{"formula": "δ-MoN", "sg": "P63mc, no. 186", "case": "-0.5% biaxial strain in the (0001) plane", "xc": "MACE-MPA-0 (machine-learned potential)", "remark": "doubtful", "V/N [Å^3/atom]": 9.9, "experiment": "unstrained MoN (P63mc): volume = 10.01 Å³/atom (diffraction)"}